Calculated properties

Within MACE-MPA-0 (machine-learned potential), Ti3Mo3Co7 (space group R3m) is found to have a bulk modulus of 178 GPa. Within PBEsol, tetragonal AlGaNiPd (1 1 0) (space group P4mm, #99) (8.3 Å thick layer) is found to have a work function of 4.81 eV. Within PBE+D3(BJ), the (001) surface of In (space group I4/mmm) (8.6 Å film) (remark: doubtful) is found to have a density of states within about 0.2 eV of the Fermi level of 0.577 states/eV per atom. tetragonal BaFPZn (1 0 0) (space group P4/nmm, #129) (4.2 Å thick layer) was studied in PBE, where its surface energy equals 0.56 J/m². orthorhombic Co$_4$PdPt$_3$ (space group Cmmm, #65) was studied in MACE-MPA-0 (machine-learned potential), where its shear modulus (Hill average) equals 104.3 GPa, its Young's modulus (Hill average) equals 269.5 GPa and its Poisson's ratio (Hill average) equals 0.292. Within HSE06@PBE, the neutral S$_{\mathrm{i}}$ defect in trigonal CdMgS$_4$Zn$_2$ (space group P3m1, #156) (32-atom simulation cell, +1.5% equibiaxial strain parallel to (0001)) is found to have a theoretical widest gap near the Fermi level of 2.276 eV and a theoretical gap between filled and empty levels of 2.276 eV. Pt (space group Fm-3m) was studied in LDA, where its density of states within about 0.2 eV of the Fermi level equals 1.865 states/eV per atom and its mean Fermi velocity equals 4.166 10⁵ m/s. The Sb$_{\mathrm{Zn}}$ defect in rhombohedral CuSTeZn (space group R3m, #160) (25% Sb doping) was studied in r²SCAN, where its lattice constant a equals 4.036 Å, its lattice constant c equals 19.87 Å, its mean distance from the doped site to its 3 nearest neighbours equals 2.645 Å and its change in volume per atom equals 5.791 %. tetragonal AgKTe (1 0 0) (space group P4/nmm, #129) (9.4 Å thick layer) was studied in PBE+D3(BJ), where its electron affinity equals 2.47 eV. The Ag$_{\mathrm{In}}$ defect in L12 InPt$_3$ (space group Pm-3m, #221) (substitution level 1/8) was studied in MACE-MPA-0 (machine-learned potential), where its substitution energy equals 1.77 eV. Within PBEsol, orthorhombic HfO$_4$Sn (0 1 0) (space group Cmmm, #65) (3.4 Å thick layer) is found to have a surface energy of 2.09 J/m². LaAlO3 (space group I4/mcm) was studied in WC, where its theoretical band gap equals 3.45 eV. When LaAlO3 (perovskite) is measured, the band gap is 5.6 eV (d-state bandgap). trigonal C$_2$Mo$_3$P$_4$Ti$_3$ (space group P-3m1, #164) was studied in LDA, where its density of states within about 0.4 eV of the Fermi level equals 0.433 states/eV per atom. orthorhombic AlAs$_3$Ga$_2$ (space group Imm2, #44) was studied in r²SCAN, where its theoretical widest gap near the Fermi level equals 1.107 eV and its theoretical gap between filled and empty levels equals 1.107 eV. ThCr2Si2-type BaCu$_2$S$_2$ (1 0 0) (7.7 Å thick layer) was studied in PBE, where its electron affinity equals 3.19 eV. Within PET-OMat-S (machine-learned potential), Pd2Ni3 (space group C2/m) (remark: without LO-TO splitting) is found to have a highest zone-center phonon of 248 cm⁻¹. The (11-20) surface plane of rhombohedral indium gallium zinc oxide (InGaZnO$_4$) (space group R3m, #160) (8.3 Å thick layer) was studied in PBEsol, where its mean distance to the nearest neighbour equals 1.944 Å, its distance between the film's outermost nuclei equals 6.828 Å and its shortest distance between two atoms equals 1.851 Å. Within PBE, rutile-type iridium(IV) oxide (1 0 0) (4.5 Å thick layer) is found to have a work function of 5.99 eV. Within AM05, the neutral H$_{\mathrm{i}}$ defect in orthorhombic AlCuNb$_2$ (space group Pmmm, #47) (32-site supercell) is found to have a density of states within about 0.4 eV of the Fermi level of 0.589 states/eV per atom. Sn2S3Se (space group Pm) was studied in HSE03, where its theoretical band gap equals 1.24 eV. rock-salt magnesium selenide (0 0 1) (space group Fm-3m, #225) (5.4 Å thick layer) was studied in PBE, where its electron affinity equals 3.33 eV. Within AM05, ε-tantalum(III) nitride (10-10) (space group P-62m, #189) (16.5 Å thick layer) is found to have a work function of 3.87 eV. In experiments on TaN (phase not stated), the work function is 4.3 eV (film, approximate, gate metal). monoclinic AgH$_2$LiPt (space group C2/c, #15) was studied in PBEsol, where its density of states within about 0.4 eV of the Fermi level equals 0.109 states/eV per atom. hexagonal carborundum (SiC) (space group P6$_3$/mmc, #194) was studied in non-SCC DFTB (tight binding), where its volume equals 11.5 Å³ per atom. In the lab, SiC (27-layer polytype, R3m) shows a volume of 10.34 Å³/atom (diffraction).